DFT results

Crystal, Symmetry, Case, Theory, Remark, Volume [Å³ per atom], measured
Rb₂CdF₂I₂, I4/mmm, under biaxial strain of -0.5% in the (001) plane, r2SCAN meta-GGA, -, 28.6, -
ZnAlNO, Pmc21, -, r2SCAN meta-GGA, -, 11.0, -
MoInZn₂, P4/mmm, -, mBEEF, -, 17.1, -
Ga₂GeTe, I-42d, -, r2SCAN+D3(BJ), -, 26.1, -
ordered Ta₀.₅Nb₀.₅VC, P3m1, -, r2SCAN meta-GGA, -, 12.4, -
Ti₃Te, P6₃/mmc, -, PET-OMAD-S (machine-learned potential), -, 17.1, -
Mg₂RuGa, P6₃/mmc, -, DFT (PBEsol), -, 17.3, -
InHBrI, R3m, -, r2SCAN+D3(BJ), doubtful: it relaxed to a cell whose proportions differ from the given one's by over 8%, 23.2, -
zinc tungstate (ZnWO₄), I4₁/a, -, rVV10, -, 11.7, "ZnWO4 (P2/c): volume 11.07 Å³/atom (293 K, diffraction)"
Mg₂ZnO₃, P-6m2, under biaxial strain of +2% in the (0001) plane, PET-OMAD-S (machine-learned potential), -, 11.4, -
ordered Mg₀.₅Zn₀.₅Se₀.₅Te₀.₅, Cc, -, DFT (PBEsol), -, 27.2, -
NiRh₂, I4/mmm, -, r2SCAN meta-GGA, -, 12.7, -
hexagonal close-packed aluminum, -, -, DFT (PBEsol), -, 16.3, Al (Fm-3m): volume 16.60 Å³/atom (diffraction)
LiO₈, F222, -, HSEsol, -, 9.9, -
FeIr₃Rh, Cm, -, PET-OMat-S (machine-learned potential), not the ground state, 13.7, -
ordered Na₀.₅Li₀.₅SnF₃, R3, -, r2SCAN meta-GGA, doubtful, 15.5, -
In₄Ni₄Bi₃Sb, P-43m, -, PET-OMat-S (machine-learned potential), -, 21.9, -
CuC₂As₃, Cmcm, -, r2SCAN+D3(BJ), -, 15.6, -
Sc3Ni2Zn, P4/mmm, +2.4% biaxial strain in the (100) plane, DFT (PBEsol), -, 16.5, -
Zr₄PdAg, I422, -, DFT (PBEsol), -, 20.0, -
Ni₃Pd₃In₂Sn₄, Imm2, -, DFT (PBEsol), -, 18.5, -
Ag₂CdGeSe₂Te₂, C2, uniaxially strained by -1% along [010], DFT (PBEsol), -, 28.2, -
MgAs₂, I4₁22, -, r2SCAN meta-GGA, -, 24.2, -
Zr₃Hf₂TiGe₂Si, Amm2, -, r2SCAN meta-GGA, -, 19.1, -
Hf₃TaS₆Se₂, C2/m, -, HSE06+D3(BJ), -, 20.8, -
Cs₂CaCl₂I₂, I4/mmm, uniaxially strained by +3% along [100], MACE-MPA-0 (machine-learned potential), -, 42.9, -
Au₂Cu, C2/m, -, HSE06 hybrid DFT, -, 15.7, -
Sc₄InC₂S, P-6m2, -, DFT (PBEsol), -, 16.6, -
AgIn₃P₂Se₂, P-4m2, -, DFT-LDA, -, 25.5, -
Cs2KCo3Se6, C2/m, -, PET-OMat-S (machine-learned potential), -, 23.6, -
HfPdSi, Pnma, -, SOGGA, -, 15.6, volume 16.05 Å³/atom (diffraction)
B₄AsP₃, Cm, -, DFT (PBEsol), -, 12.0, -